Comparing methods with experiment: lattice constant a

AuBe5-type ZrNi5 (F-43m)
- calculated, DFT-PBEsol: 6.607 Å
- calculated, DFT-PBE: 6.704 Å
- calculated, DFT (LDA): 6.539 Å
- lab: 6.71 Å (powder X-ray diffraction)
- lab: 6.702 Å (C15b)
- lab: 6.707 Å (AuBe5 type, powder)

EuHg2 (P6/mmm)
- calculated, DFT-PBEsol: 4.968 Å
- lab: 4.97 Å (diffraction)

NaC (I41/acd)
- calculated, DFT-PBE: 6.763 Å
- calculated, DFT-r2SCAN: 6.712 Å
- calculated, DFT-PBEsol: 6.718 Å
- lab: 6.756 Å (tetragonal)
- lab: 6.743 Å (diffraction)

K3CoN6O12 (Fm-3)
- calculated, DFT-r2SCAN: 10.43 Å
- lab: 10.47 Å (J2_1 or related cubic structure)
- lab: 10.46 Å

Ba2SrUO6 (Fm-3m)
- calculated, DFT-HSE06: 8.891 Å
- lab: 8.84 Å (cubic ordered perovskite, cubic or slightly distorted cubic)

HgBa2CuO4 (P4/mmm)
- calculated, DFT-r2SCAN: 3.886 Å
- calculated, DFT (LDA): 3.802 Å
- calculated, DFT-PBEsol: 3.871 Å
- lab: 3.881 Å
- lab: 3.86 Å (Hg-1201)
- lab: 3.878 Å

C15 TaV2 (Fd-3m)
- calculated, DFT-PBE: 7.132 Å
- calculated, DFT-HSE06: 7.075 Å
- calculated, DFT (LDA): 6.986 Å
- lab: 7.16 Å (MgCu2 type, neutron diffraction)

Cs2TlVF6 (Fm-3m)
- calculated, DFT-PBE: 9.375 Å
- lab: 9.234 Å (elpasolite, powder diffraction)